Calculated properties

| crystal | space group | method | result | experiment |
|---|---|---|---|---|
| MgZnGeSe4 | I-4 | GGA-PBEsol | cell volume per atom 24.3 Å3/atom | - |
| AuGa2AlSb4 | C2/m | SCAN+rVV10 | ΔE_f 0.02 eV/atom | - |
| HfCu4Zn | F-43m | PET-OMat-S (machine-learned potential) | Voigt–Reuss–Hill shear modulus 56.40 GPa; Young's modulus (Voigt–Reuss–Hill average) 148.2 GPa; single-crystal elastic constant C11 183.3 GPa; single-crystal elastic constant C12 107.1 GPa; single-crystal elastic constant C44 73.33 GPa; Poisson's ratio (Voigt–Reuss–Hill average) 0.314 | - |
| orthorhombic ZnGeN2 | Pna21 | DD-RSH-CAM | theoretical VBM–CBM gap 3.87 eV | band gap 3.42 eV (powder) |